| compound | symmetry | system | theory | volume [Å³/atom] | experiment |
|---|---|---|---|---|---|
| KLaCrO3 | C2 | +2.4% biaxial strain in the (001) plane | DFT (PBEsol) | 15 | - |
| trigonal AuCuSn2 | No. 164 | uniaxial strain ∥ [0001]: -3% | DFT (PBEsol) | 20 | - |
| rhombohedral Cs2Ni3CrF12 | No. 166 | - | PBE+U | 16 | - |
| tetragonal SiWO5 | No. 107 | - | SevenNet-l3i5 (machine-learned potential) | 15 | - |
| Zr3HfTi4Si8 | Pmm2 | - | MACE-MPA-0 (machine-learned potential) | 16 | - |
| R8 Ge | - | - | GFN1-xTB (tight binding) | 22 | Ge (Fd-3m): volume 22.64 Å³/atom (298 K, diffraction) |
| NaMnO2 | P-1 | - | DFT (PBEsol) | 11 | NaMnO2 (C2/m): volume 10.70 Å³/atom (diffraction) |
| cubic Mo2Ni | No. 225 | - | DFT (PBEsol) | 15 | - |